Sc2ThS4 (space group C2/m, no. 12) was studied in r2SCAN, where its formation enthalpy equals -2.17 eV/atom.
Ni3HgSnS2 (space group R-3m, no. 166) was studied in r2SCAN, where its formation enthalpy equals -0.36 eV/atom.
KGaMo2O8 (space group P-3m1, no. 164) was studied in r2SCAN, where its ρ equals 3.66 g/cc and its crystal binding energy relative to isolated atoms equals 5.31 eV/atom.
Cd5(BO3)3F (space group Cm, no. 8) was studied in TASK, where its calculated Eg^dir − Eg (TASK) equals 0.09 eV.
Within r2SCAN, CaV(BO3)2 (space group P-1, no. 2) is found to have a B0 of 133 GPa.
Within PBEsol, Sc2S3-type Lu2Se3 is found to have a V/N of 26.0 Å³ per atom.
Within HSEsol, MgZnTe2 (space group I-42d, no. 122) is found to have a calculated min. direct gap of 2.72 eV, a ρ of 4.70 g/cc and an E_hull (compound itself excluded from the hull) of 13 meV atom⁻¹.
Ti2Ni5Pt (space group Cmcm, no. 63) was studied in r2SCAN, where its ρ equals 10.02 g/cc, its E_hull (compound itself excluded from the hull) equals 9 meV atom⁻¹ and its DOS at EF equals 0.16 per eV per atom.
RbSrBi (space group P4/nmm) was studied in r2SCAN, where its V/N equals 48.1 Å³ per atom.
Within r2SCAN, Ba2MnIF5 (space group P2_1/m, no. 11) is found to have a magnetic moment of 0.00 Bohr magnetons per atom.
ZrPtZn2 (space group Fm-3m, no. 225) was studied in r2SCAN, where its magnetic moment equals 0.00 Bohr magnetons per atom.
CuSnCl3 (space group R3c, no. 161) was studied in r²SCAN+rVV10, where its ρ equals 3.90 g/cc, its E_hull (compound itself excluded from the hull) equals 64 meV atom⁻¹ and its crystal binding energy relative to isolated atoms equals 3.23 eV/atom.
LiInGeSe4 (space group I-4, no. 82) was studied in r²SCAN+rVV10, where its V/N equals 26.7 Å³ per atom.
LiGaH4 (space group Cmcm, no. 63) was studied in the RPA on formation and cohesion (on PBEsol's orbitals), where its random-phase-approximation (RPA) formation energy equals -0.11 eV/atom and its E_coh (RPA) equals 2.36 eV/atom.
Sr3Mg4Hg2Ge6 (space group I4/mmm, no. 139) was studied in r2SCAN, where its magnetic moment equals 0.00 Bohr magnetons per atom.
Experimentally, NbPt2 (Immm) has a volume of 15.60 Å³/atom (diffraction). NbPt2 (space group I4/mmm) was studied in r2SCAN, where its V/N equals 16.2 Å³ per atom.
Within r2SCAN, Rh8IrAg3Zn12 (space group Cmmm, no. 65) is found to have a modulus of rigidity of 74 GPa and a modulus of elasticity in tension of 195 GPa.
LiBiPoI2 (space group P6_3mc, no. 186) was studied in optB86b-vdW, where its magnetic moment equals 0.00 Bohr magnetons per atom.
Within PBE, Ho3Ru7B2 (space group R-3m) is found to have a modulus of rigidity of 49 GPa and a modulus of elasticity in tension of 136 GPa.
Within HSE06, BaFe2O2S2 (space group C2/m, no. 12) is found to have a calculated min. direct gap of 3.01 eV.
SrHgSe2 (space group Pmc2_1, no. 26) was studied in r²SCAN+rVV10, where its calculated energy gap equals 1.20 eV.
Within HSE06, CoAuSe2Br4 (space group Fdd2) is found to have a calculated min. direct gap of 1.38 eV.
Within r2SCAN, Mg3Cd3Bi4 (space group P-4m2, no. 115) is found to have a formation enthalpy of -0.14 eV/atom.
Within r²SCANh, TlCdCl3 (space group Pnma) is found to have a calculated energy gap of 4.16 eV.
K2La2ZnS5 (space group P3m1) was studied in r²SCAN+rVV10, where its ρ equals 3.60 g/cc and its crystal binding energy relative to isolated atoms equals 4.63 eV/atom.
MnO2 (space group I4/m, no. 87) was studied in r2SCAN, where its max. AM spin splitting equals 0.37 eV and its mean altermagnetic band splitting equals 0.064 eV.
As measured, MgV2O4 (Fd-3m) has a volume of 10.66 Å³/atom (diffraction). MgV2O4 (space group P21/c) was studied in PBE+U, where its V/N equals 10.7 Å³ per atom.
Mo2Mn4GaAl (space group R-3m, no. 166) was studied in r2SCAN, where its maximum on-site magnetic moment equals 3.41 Bohr magnetons, its magnetisation μ0M equals 1.09 T, its abs((N_↑ − N_↓)/(N_↑ + N_↓)) at EF equals 26 % and its energy of the lowest non-ferromagnetic order relative to the ferromagnetic state equals 50 meV per magnetic atom.
CoIrBe2 (space group Fm-3m, no. 225) was studied in r2SCAN, where its V/N equals 9.9 Å³ per atom.
Within spin-polarised G₀W₀@HSE06 (with PBE+U's spin-orbit coupling added), CrSbO4 (space group Cmmm, no. 65) (start: HSE06) is found to have an Eg (HSE06+G0W0+SOC) of 3.62 eV, a conduction-band-edge exchange splitting ΔEex (G₀W₀/HSE06 + SOC) of 0.00 eV and an energy of the lowest unoccupied d state above the CBM (G0W0 on HSE06, with SOC) of 0.08 eV.
Within r2SCAN, SrZrO3 (space group P4/mbm, no. 127) is found to have a magnetic moment of 0.00 Bohr magnetons per atom.
Experiment gives KBe2(BO3)F2 (R32) an optical gap of 9.7 eV (7 K, lowest). Within an optimally tuned hybrid, KBBF (KBe2(BO3)F2) (space group R32, no. 155) is found to have a calculated energy gap of 10.46 eV.